DFT results

1. CsSnH (Ama2): GGA-PBEsol cell volume per atom 32.5 Å³/atom
2. NiAs-type niobium(II) sulfide, +3% biaxial strain parallel to (10-10): LAK cell volume per atom 16.9 Å³/atom [expt.: unstrained NbS (P63/mmc): volume = 15.42 Å³/atom (diffraction)]
3. Zr3Zn2In (P4/mmm): MACE-MPA-0 (machine-learned potential) cell volume per atom 19.8 Å³/atom
4. CaSrCs2Cl6 (Fm-3m): GGA-PBEsol cell volume per atom 33.0 Å³/atom
5. CuAgBaAs2 (I-4m2): r²SCAN+SOC cell volume per atom 22.0 Å³/atom
6. MoBa3O6 (C2/m), +1.5% biaxial strain parallel to (001): r²SCAN cell volume per atom 17.1 Å³/atom
7. NaHTe (C2): PET-OMAD-S (machine-learned potential) cell volume per atom 29.7 Å³/atom
8. GaVO3 (R-3): GGA-PBEsol cell volume per atom 9.8 Å³/atom
9. NaH3N3C3O3Cl (R3m): r²SCAN cell volume per atom 13.5 Å³/atom
10. Fe2YP2 (I4/mmm): r²SCAN cell volume per atom 13.7 Å³/atom
11. Bi3AlIn2 (Cm): optB88-vdW cell volume per atom 29.6 Å³/atom
12. MgAl4As4Se (R3m): r²SCAN cell volume per atom 23.5 Å³/atom
13. Zn3Cd2S3Se2 (R3m): GGA-PBEsol cell volume per atom 22.6 Å³/atom
14. CoCaLiH6 (F-43m): r²SCAN cell volume per atom 8.5 Å³/atom
15. yttrium oxytelluride (I4/mmm): r²SCAN cell volume per atom 19.2 Å³/atom
16. chalcopyrite silver indium ditelluride: HSE06 cell volume per atom 34.2 Å³/atom [expt.: volume = 33.02 Å³/atom (diffraction)]
17. Al2AgZr2 (P4/mbm): GGA-PBEsol cell volume per atom 18.7 Å³/atom
18. GeSi3C3Sn (Cm): PET-OMat-S (machine-learned potential) cell volume per atom 14.1 Å³/atom
19. L12 Pt3Ti (Pm-3m): EAM (force field) cell volume per atom 15.5 Å³/atom [expt.: volume = 14.80 Å³/atom (diffraction)]
20. Pd2RaBa3O6 (C2): GAM cell volume per atom 19.0 Å³/atom
21. CaSr5GeO8 (Immm): vdW-DF3-opt2 cell volume per atom 16.3 Å³/atom
22. Cu2TlBSe4 (I-4): r²SCAN0 cell volume per atom 20.8 Å³/atom
23. Mo3SnS7Te (P3m1), -0.5% uniaxial strain along [1-100]: rVV10 cell volume per atom 20.5 Å³/atom
24. CdNi2Pt3 (P4/mmm): PET-OMat-S (machine-learned potential) cell volume per atom 14.7 Å³/atom
25. FeAsF6 (R-3): MACE-MPA-0 (machine-learned potential) (remark: not the ground state; doubtful: it relaxed to a cell whose proportions differ from the given one's by over 8%) cell volume per atom 16.3 Å³/atom
26. WSSe (P-3m1), -0.8% biaxial strain parallel to (0001): r²SCAN+D3(BJ) cell volume per atom 19.0 Å³/atom
27. Al2ZnAgSr (Imm2): GGA-PBEsol cell volume per atom 20.9 Å³/atom
28. LaNi2SbC (Cmcm): HSE06 cell volume per atom 16.8 Å³/atom
29. BiHgCsBr3Cl3 (P1): AM05 cell volume per atom 40.1 Å³/atom
30. CuGdO2 (P6_3/mmc): r²SCAN cell volume per atom 16.0 Å³/atom
31. W3NbC4 (Cmm2): mBEEF cell volume per atom 10.5 Å³/atom
32. AlCdSbTe (Cm): HSE06 cell volume per atom 32.0 Å³/atom